Calculated properties

compound, space group, case, functional, remark, result, expt.
CaLaRh₂, P4/mmm, "Rh_La× center, 32-atom simulation cell, with respect to the elemental phases", r2SCAN+SOC, -, E_f 2.9 eV, -
Ag₂CuTaTe₄, P4̄2m, -, DFT (r2SCAN), -, K_0 24 GPa, -
Na₄MoN₂SO, P1, -, PET-MAD-S 1.6 (machine-learned potential), doubtful: the cell and its end members may not have kept one structure, mixing enthalpy with respect to P1̄ Na₄MoN₂O₂ and P1̄ Na₄MoN₂S₂ 12.15 meV per atom, -
Mg₃Rh₃Ge, R3̄m, -, DFT-PBEsol, -, electronic density of states near the Fermi level (within about 0.4 eV) 0.225 states/eV per atom, -
Ca2Ni4ZnP3, P-4m2, "neutral Ca vacancy, 30-atom cell", HSE12s, -, electronic density of states near the Fermi level (within about 0.4 eV) 0.351 states/eV per atom, -
m-ZrO₂, -, -, r2SCAN+D3(BJ), -, calculated widest gap in the density of states around E_F 4.169 eV; calculated gap between the highest occupied and lowest unoccupied levels 4.169 eV, band gap = 5.5 eV
Ca₄Pd₂Au, R3̄m, "(0001) surface plane, thickness t = 8.1 Å", PET-MAD-S 1.6 (machine-learned potential), -, surface energy 0.5 J m-2, -
Ti₂RuCoSi₂, Pmn2₁, "(100) surface plane, thickness t = 3.8 Å", HSEsol, doubtful: it includes the strain energy of another functional's geometry, surface energy 2.6 J m-2, -
In₃P₂O₈, I4̄3d, "S_P center, 1 in every 8 substituted", DFT (r2SCAN), -, lattice parameter a 11.26 angstrom; mean distance between the dopant and its 4 nearest neighbours 1.483 angstrom; atomic volume change ΔΩ/Ω_0 2.640 %, -
SiSn, I213, -, PET-OMat-S (machine-learned potential), -, mean atomic volume 24 A^3/atom, -
NbW₂Mo₄, I4mm, -, PET-OMat-S (machine-learned potential), -, mean atomic volume 16 A^3/atom, -
TlCO₂H, Pnna, "(001) surface plane, thickness t = 11.7 Å", HISS+SOC, -, calculated minimum direct energy gap 4.535 eV, -